Q: What does GGA-PBEsol give for Rh?
A: The near-Fermi-level density of states (DOS, window half-width ≈ 0.4 eV) is 1.367 states/eV per atom.

Task: estimate the GGA-PBE result for a (110)-oriented surface of CrTiN₂ [No. 123] (4.2 Å thick).
Answer: total magnetic moment per atom 0.54 μ_B/atom

Q: What does MACE-MPA-0 (machine-learned potential) give for a (100)-oriented surface of NiLaBN [No. 129] (5.6 Å thick)?
A: The surface energy is 1.47 J/m².

Q: What does PBE+D3(BJ) give for a neutral Se-on-Mo antisite in WMoSe₄ [No. 164] (36-atom simulation cell, with respect to the elemental phases)?
A: The defect formation energy is 4.89 eV.

Task: estimate the rVV10 result for a 2D form of CdCl2-type CoCl₂ (4 monolayers).
Answer: CBM depth below vacuum 6.08 eV

Q: What does GFN1-xTB (tight binding) give for a neutral Si-on-C antisite in Si₃CGe₂ [No. 156] (24-atom supercell)?
A: The near-Fermi-level density of states (DOS, window half-width ≈ 0.4 eV) is 0.204 states/eV per atom.

Q: What does r²SCAN+D3(BJ) give for a neutral H interstitial in AlBN2 [Pmc21] (64-atom cell)?
A: The calculated largest spacing between adjacent energy levels near the Fermi level is 2.755 eV and the calculated E_gap (HOMO-LUMO) is 1.572 eV.

Experiment gives Mo0.25W0.75S2 (alloy, P63/mmc) a band gap of 2.27 eV (1 layer, 300 K, scanning tunnelling spectroscopy).
Task: estimate the HSE result for MoW₃S₈ [No. 25].
Answer: calculated largest spacing between adjacent energy levels near the Fermi level 1.405 eV and calculated E_gap (HOMO-LUMO) 1.405 eV

Task: estimate the GGA-PBE result for In₂Al₇Ni₆ [No. 146].
Answer: enthalpy of formation -0.49 eV/atom

Task: estimate the r²SCAN result for a (010)-oriented surface of Pd₂CoHf₃Ge₃ [No. 38] (11.8 Å thick).
Answer: electron work function 3.65 eV

Task: estimate the GGA-PBE result for a (001)-oriented surface of MoGe [No. 198] (5.0 Å thick) (remark: doubtful).
Answer: electron work function 4.52 eV

Q: What does GGA-PBEsol give for Mo2Co2Ni [I4/mmm]?
A: The lattice parameter a is 2.600 Å and the unit-cell edge length c is 18.24 Å.

Task: estimate the r²SCAN+D4 result for a (112̄0)-oriented surface of Zn₂BeSSe₂ [No. 156] (5.7 Å thick).
Answer: calculated Eg (direct) 2.765 eV

Task: estimate the GGA-PBEsol result for the (100) surface of Hf4CN [Cmmm] (11.3 Å film).
Answer: calculated energy gap 0.00 eV

In the lab, BaCoO2 (P3121) shows a volume of 16.62 Å³/atom (diffraction).
Q: What does rigid-ion Morse (force field) give for BaCoO2 [P3121]?
A: The average volume per atom is 17.3 Å³ per atom.

Q: What does GGA-PBEsol give for a (100)-oriented surface of NiCoIrSi₆ [No. 44] (7.6 Å thick)?
A: The near-Fermi-level density of states (DOS, window half-width ≈ 0.2 eV) is 0.438 states/eV per atom.

Q: What does GGA-PBEsol give for Co₂SbAsSe₂ [No. 4] (remark: doubtful)?
A: The electron band mass is 2.25 mₑ.

Q: What does GGA-PBE give for L10 AuPd?
A: The average volume per atom is 16.6 Å³ per atom.

In the lab, the (110) surface of GaAs (F-43m) shows a surface energy of 0.86 J/m² (zinc-blende, (110) face).
Task: estimate the PET-OMAD-S (machine-learned potential) result for a (110)-oriented surface of GaAs (8.1 Å thick).
Answer: surface energy 0.64 J/m²

Task: estimate the GGA-PBEsol result for CuY₂NaS₄ [No. 63].
Answer: electron band mass 0.78 mₑ

Q: What does GGA-PBE give for the (11-20) surface of TaNb3N4 [P-6m2] (6.0 Å film)?
A: The mean nearest-neighbour distance is 2.069 Å, the slab thickness between the outermost nuclei is 4.431 Å and the shortest interatomic distance is 2.000 Å.

Task: estimate the GGA-PBE result for γ-MoC [No. 187].
Answer: near-Fermi-level density of states (DOS, window half-width ≈ 0.2 eV) 0.212 states/eV per atom and average electron speed at the Fermi level 5.617 10⁵ m/s

Q: What does GGA-PBE give for β-Nb₂N?
A: The average volume per atom is 13.8 Å³ per atom.

Task: estimate the r²SCAN result for a (010)-oriented surface of AlGaS₃ [No. 9] (6.4 Å thick).
Answer: ionization energy 6.24 eV